{"compound": "scheelite-type ScVO4", "system": "-1.5% equibiaxial strain in (001)", "method": "hybrid DFT (HSE06)", "calculated band gap [eV]": 4.17, "measured": "unstrained ScVO4 (I41/amd): optical gap 3.49 eV (77 K, lowest band of the luminescence excitation spectrum)"}
{"compound": "Zn3S2Se", "space_group": "P31m", "method": "r²SCAN0", "calculated band gap [eV]": 4.02}
{"compound": "AlSb", "space_group": "F-43m", "method": "DD-RSH-CAM", "calculated band gap [eV]": 1.77, "measured": "band gap 1.6 eV (sphalerite, 298 K)"}
{"compound": "KIrS2", "space_group": "P3m1", "method": "GW (G₀W₀@r²SCAN)", "calculated band gap [eV]": 1.89}